Crystal; Symmetry; Case; Functional; Remark; Result; measured
CuPt-ordered AlInP2(11-20) slab; -; d_slab = 4.0 Å; HSE06@PBE; -; calculated band gap Eg 2.74 eV; In0.5Al0.5P (zincblende random alloy, F-43m): smallest direct gap = 2.6 eV (film, low-temperature optical absorption)
alpha-iron(111) slab; -; d_slab = 14.6 Å; EAM (force field); -; E_surf 2.00 J m⁻²; Fe (Im-3m): mean surface energy = 2.1 J/m² (generally measured just below the melting point)
Li2CuO2 (lithium cuprate); Immm; (010) face, d_slab = 7.4 Å; MACE-MPA-0 (machine-learned potential); -; E_surf 0.67 J m⁻²; -
Al3As2P(11-20) slab; P3m1; d_slab = 10.0 Å; HSEsol; -; valence band maximum below the vacuum level 5.96 eV; -
monoclinic silver telluride(010) slab; -; d_slab = 9.1 Å; r2SCAN+D4; doubtful: it includes the strain energy of another functional's geometry; E_surf 0.39 J m⁻²; -
MoS2Te2W; Cm; atomically thin sheet, N = 3 layers; DFT (LDA); -; average electron effective mass 0.45 m_0; -
C2GeSi3; I-4m2; -; MACE-MPA-0 (machine-learned potential); -; volume per atom 13.3 Å3/atom; -
potassium silver bromide KAgBr2; P-3m1; -; DFT-PBEsol; -; softest optical mode frequency at q = 0 (negative if unstable) 64.30 1/cm; -
CdHgSeTe; Pmm2; -; DFT-PBEsol; -; calculated energy of the lowest unoccupied state relative to the highest occupied state 0.000 eV; -
Al5GaN3P3; Cm; C atom occupying a N lattice site (site 3 of 3), 1 out of 9; DFT-PBEsol; -; "length of lattice vector a 12.68 Å; unit-cell parameter b 3.429 Å; lattice constant c 8.534 Å; average of the 4 shortest interatomic distances from the doping site 1.966 Å; change in average atomic volume 0.410 %"; -
FeSe; -; As substituting for Se in a sheet, 25% As; DFT-PBEsol; doubtful; "electronic density of states near the Fermi level (within about 0.4 eV) 0.892 states/eV per atom; net spin magnetic moment per cell 1.458 μ_B; max. atomic spin moment ms 0.409 μ_B"; -
BiGeSbTe4; R3m; atomically thin sheet, N = 2 layers; hybrid DFT (HSE06); doubtful; E_vac − EF 4.07 eV; -